DFT results

Q: What does PET-OMAD-S (machine-learned potential) give for TaNbAsN (space group Pmm2, No. 25)?
A: The wavenumber of the lowest-lying optical phonon at the Brillouin zone centre (negative if imaginary) is 74.82 1/cm.

Q: What does TM give for Al2PtPd (space group P4/mmm, No. 123)?
A: The volume per atom is 14.2 Å3/atom.

Q: What does PET-OMAD-S (machine-learned potential) give for HgCd4SSe4 (space group R3m, No. 160) (at the lattice parameters of HgZn4SSe4) (remark: without LO-TO splitting)?
A: The highest phonon wavenumber at q = 0 (without LO–TO splitting) is 349 1/cm.

Task: estimate the AM05 result for BaAl2S4 (space group Cccm).
Answer: calculated band gap Eg 3.84 eV
In experiments on BaAl2S4 (cubic, Pa-3), the band gap is 4.1 eV.

Q: What does PBEsol+DMFT give for C54 TiGe2 (space group Fddd) (-2% biaxial strain in the (100) plane)?
A: The max. long-lived d moment (PM state) is 0.082 μ_B, the max. instantaneous d moment is 1.637 μ_B and the quasiparticle mass enhancement factor m*/mb is 1.109.

Task: estimate the PBEsol+SOC result for CrSbF6 (space group R-3, No. 148) (strained +4.5% in shear between [1-100] and [0001]).
Answer: highest spin magnetic moment among all atomic sites 2.807 μ_B and maximum magnitude of the site-projected orbital moment 0.047 μ_B

Task: estimate the r2SCAN result for Ca3Ag2Al (space group P4/mmm, No. 123).
Answer: DOS within ~0.2 eV of EF 0.621 states/eV per atom, ħω_p (directional average) 5.319 eV, ab-plane unscreened plasma frequency 5.685 eV, bare c-axis plasma frequency ωp,c 4.497 eV, (ρλ)_avg over directions 13.39 10⁻¹⁶ Ω m² and ρλ figure of merit for basal-plane transport 11.64 10⁻¹⁶ Ω m²

Task: estimate the HISS result for Pb3Hg2SSe4 (space group R3m, No. 160) (at the lattice parameters of Cd3Hg2SSe4).
Answer: calculated lowest direct band-gap energy E_dir 1.268 eV

Q: What does rev-vdW-DF2 give for InGa4P2Sb3 (space group R3m) (on the lattice of InGa4P2As3)?
A: The DOS within ~0.2 eV of EF is 0.026 states/eV per atom.

Q: What does LDA give for Hf2ZrTiS4Se4 (space group C2/m, No. 12)?
A: The heat of formation is -1.45 eV/atom.

Q: What does HSE06 give for PtS (platinum(II) sulfide) (space group P42/m, No. 84) (ε = -4.5% along [110], all other strain components zero)?
A: The calculated lowest direct band-gap energy E_dir is 1.347 eV.
As measured, unstrained PtS (P42/mmc) has an optical gap of 0.8 eV (300 K, direct).

Task: estimate the PBEsol+DMFT result for La2PdZnAs2O2 (space group P-4m2) (+1.6% uniaxial strain along [100], other dimensions held).
Answer: max. long-lived d moment (PM state) 0.056 μ_B, max. instantaneous d moment 0.769 μ_B and quasiparticle mass enhancement factor m*/mb 1.023

Q: What does LDA give for BaZnAg3 (space group I4mm, No. 107)?
A: The volume per atom is 22.0 Å3/atom.

Q: What does TM give for Na2GaAlO4 (space group I-4, No. 82)?
A: The average electron effective mass is 0.37 m_0.

Task: estimate the HSE06 result for NbRuIrCu (space group Pmmm, No. 47).
Answer: compression modulus 268 GPa

Q: What does r2SCAN give for Sr2IrCu (space group R3m, No. 160) (remark: without LO-TO splitting)?
A: The highest phonon wavenumber at q = 0 (without LO–TO splitting) is 223 1/cm.

Q: What does PET-OMat-S (machine-learned potential) give for MgAl2GeN4 (space group I-42m, No. 121)?
A: The compression modulus is 170 GPa.

Q: What does rigid-ion Morse (force field) give for SiO2 (silica) (space group Pna21, No. 33) (remark: doubtful)?
A: The volume per atom is 15.1 Å3/atom.
Measurements on SiO2 (P3121) find a volume of 12.56 Å³/atom (diffraction).

Q: What does rMS-RPBEl give for In2GaAlSbAs2P (space group Cm, No. 8)?
A: The In2GaAlAs3P–In2GaAlSb3P mixing energy (Cm endmembers as reference) is 20.52 meV per atom.

Q: What does r2SCAN give for KSrBiBr6 (space group P312, No. 149) (remark: without LO-TO splitting)?
A: The highest phonon wavenumber at q = 0 (without LO–TO splitting) is 155 1/cm.

Q: What does HSE06 give for Mg3Zn3SSe2Te3 (space group Pm, No. 6) (remark: doubtful: it includes the strain energy of another functional's geometry)?
A: The Zn6SSe2Te3–Mg6SSe2Te3 mixing energy (Pm endmembers as reference) is 11.03 meV per atom.

Q: What does r2SCAN give for InAl4P4Sb (space group R3m) (+3% uniaxial strain along [11-20], other dimensions held)?
A: The strain energy Es is 8.651 meV per atom and the uniaxial stress (tension positive) is 3.891 GPa.

Task: estimate the r2SCAN result for SiSn (space group P-6m2, No. 187) ((0001) in-plane biaxial strain of +2%, no out-of-plane cell relaxation).
Answer: mean nearest-neighbour (NN) spacing 2.513 Å, min. Si–1NN distance 2.384 Å and longest Si bond length in the first coordination shell 2.641 Å

Q: What does LDA give for HfTa2N (space group P4/nmm, No. 129) (at a pressure of 4 GPa)?
A: The calculated band gap Eg is 0.00 eV.